Computed values

Within DFT-PBEsol, yttrium zirconate (Y2Zr2O7) [Fd-3m] (+2.4% axial strain in the [001] direction) is found to have an E_strain of 5.846 meV per atom and an axial stress under uniaxial loading (tensile positive) of 6.170 GPa.

Zn2CdHg2Se2Te3 [P1] (P1-type order, 59% pairs of dissimilar atoms) was studied in Stillinger-Weber (force field), where its cell volume per atom equals 29 Å³/atom.

PtTl2F6 [P-3m1] (+3% axial strain in the [1-100] direction) was studied in N12, where its R at 589 nm equals 14.64 %, its real part of the complex refractive index at 589 nm equals 2.239, its absorption index k at 589 nm equals 0.003, its real part of the complex refractive index at 193 nm equals 2.493 and its absorption index k at 193 nm equals 1.815.

Within DFT-PBEsol, MnSnPAs [I212121] (remark: not the ground state) is found to have a net magnetization of 0.8 Bohr magnetons per atom.

Within DFT-PBEsol, Nb3Mo2Al [P4/mmm] is found to have an elastic modulus C33 of 288.4 GPa, an elastic modulus C44 of 65.27 GPa, an isotropic Poisson ratio (VRH) of 0.324, an aggregate compressional wave velocity VP of 5.987 km s⁻¹, a speed of sound (shear waves, polycrystal) of 3.052 km s⁻¹ and a θD^el of 400.8 K.

Within r²SCAN+rVV10, V2WMn2 [R-3m] is found to have a theoretical band gap Eg of 0.0 eV.

Ti2MoGa2 [P4/mbm] was studied in PET-OMat-S (machine-learned potential), where its lowest ω_opt(Γ) (< 0 if imaginary) equals 40.11 cm-1.

Within DFT-PBEsol, calcium pyroarsenate (Ca2As2O7) [P-1] is found to have a cell volume per atom of 14 Å³/atom.

Measurements on unstrained MgTe (P63mc) find a volume of 33.00 Å³/atom (diffraction). NiAs-type magnesium telluride [P63/mmc] ((0001) biaxial strain, ε = +1.5%) was studied in M06-SX, where its cell volume per atom equals 27 Å³/atom.

PtAuPb2 [R-3m] was studied in DFT (LDA) (remark: doubtful: it includes the strain energy of another functional's geometry), where its ΔHf equals 0.0 eV per atom.

When unstrained SiC (15R, R3m) is measured, the electron mass is 1 m_e. 15R-silicon carbide [R3m] (+1.6% [1-100] uniaxial strain, lateral dimensions fixed) was studied in mBJ, where its CBM effective mass equals 0.38 m_e.

CoCu3Al4 [P4/mmm] was studied in rMS-RPBEl, where its net magnetization equals 0.1 Bohr magnetons per atom.

Within BEEF-vdW, Co2Ti3Ge4 [C2/m] is found to have a theoretical band gap Eg of 0.0 eV.

Within r²SCAN+D4, C3Cl3N3 [C2/c] (P = 8 GPa) is found to have a theoretical band gap Eg of 3.5 eV.

Hf2MoMn3 [R-3m] was studied in vdW-DF-C09, where its density of states N(E) averaged over approximately EF ± 0.2 eV equals 0.834 states/eV per atom, its spin polarization near the Fermi level equals 27.42 % and its largest local magnetic moment (spin contribution) equals 1.194 μB.

Mn2Fe4CoNi5 [Pmm2] was studied in DFT (r2SCAN), where its density of states N(E) averaged over approximately EF ± 0.4 eV equals 0.700 states/eV per atom, its spin polarization near the Fermi level equals -43.76 % and its largest local magnetic moment (spin contribution) equals 3.427 μB.